Calculated properties

formula	symmetry	theory	remark	result	experimental value
MgCu2-type TmPt2	-	B3LYP	-	formation energy -1.26 eV per atom	-
Ba2SmInTe5	Cmc21, orthorhombic	vdW-DF-cx	-	formation energy -1.33 eV per atom	-
LaSbS2Br2	P21/c	B3LYP	it relaxed far from the starting structure	calculated least direct gap 3.62 eV	-
rock-salt nickelous oxide	-	DFT-PBE	-	highest phonon at Γ with LO-TO splitting 422 cm⁻¹; LO phonon at Γ 422 cm⁻¹	zone-centre LO phonon 577 cm⁻¹ (298 K, neutron scattering)
HfB2O5	P21/c	HSEsol	-	volume 8.3 Å³ per atom	-
KEuGeS4	P21, monoclinic	B3LYP	-	spin moment of Eu 6.24 μB	-
Sr2YTaO6 (strontium yttrium tantalate)	P21/c, monoclinic	B3LYP	-	electronic permittivity 3.82	-
monoclinic potassium chlorate(V)	-	revTPSS	-	formation energy -0.68 eV per atom	formation enthalpy -93.5 kcal/mol (monoclinic, 298 K)
ZnTe (zinc telluride)	F-43m, cubic	revPBE	of the electrons alone, at long wavelengths	refractive index 2.99; birefringence 0.000	refractive index 2.99 (cubic, at 633 nm)
alpha-molybdic anhydride	-	revPBE	it relaxed far from the starting structure	formation energy -1.80 eV per atom	formation enthalpy -745.6 kJ/mol (MoO3 type, 298 K)
K2ReH9 (potassium enneahydridorhenate)	P-62m, hexagonal	DFT-r2SCAN	-	volume 12.0 Å³ per atom	volume 12.23 Å³/atom (diffraction)
Li2ZnGe	F-43m, cubic	DFT-HSE06	-	formation energy -0.35 eV per atom	-
Fe2TiO4 (ferrous orthotitanate)	Imma, orthorhombic	HSE06+D3	D3 may have made this false	formation energy -2.29 eV per atom	Fe2TiO4 (ulvöspinel, Fd-3m): formation enthalpy -1493.8 kJ/mol (298.15 K)
Zr5Pb3	P63/mcm, hexagonal	r2SCAN+rVV10	-	formation energy -0.40 eV per atom	formation enthalpy -404.8 kJ/mol (high-temperature direct synthesis calorimetry)
CdI2-type zirconium(IV) selenide	-	LAK	-	volume 27.6 Å³ per atom	-
α-Sn	Fd-3m	B3LYP	without LO-TO splitting	highest zone-center phonon frequency 183 cm⁻¹	Sn (alpha (diamond cubic), Fd-3m): highest zone-centre phonon 196.7 cm⁻¹ (film, 300 K, Raman mapping)
alpha-PbAlO(BO3)	-	DFT-PBE	-	lattice constant a 7.161 Å; lattice constant b 5.824 Å; lattice constant c 8.115 Å	a = 6.921, b = 5.713, c = 8.021 Å (diffraction, on the paper's own axes)
γ-titanium monoaluminide	P4/mmm, tetragonal	DFT (LDA)	-	net magnetic moment 0.00 μB per atom	-
NaBO2	R-3c	optB88-vdW	-	volume 10.8 Å³ per atom	volume 11.08 Å³/atom (diffraction)
Zr2InC MAX phase	P63/mmc	revPBE	-	volume 18.8 Å³ per atom	-
NbFeSb (niobium iron antimonide)	F-43m, cubic	DFT (LDA)	-	bulk modulus 194 GPa	-
EuCd2P2	P-3m1	r2SCANh	-	net magnetic moment 1.40 μB per atom	saturation moment per atom 1.38 μB (trigonal CaAl2Si2-type, 1.8 K, magnetometry)
calcite-type VBO3	R-3c	HSEsol	-	spin moment of V 1.58 μB	-
YAu2	I4/mmm, tetragonal	r2SCAN0	-	volume 20.7 Å³ per atom	-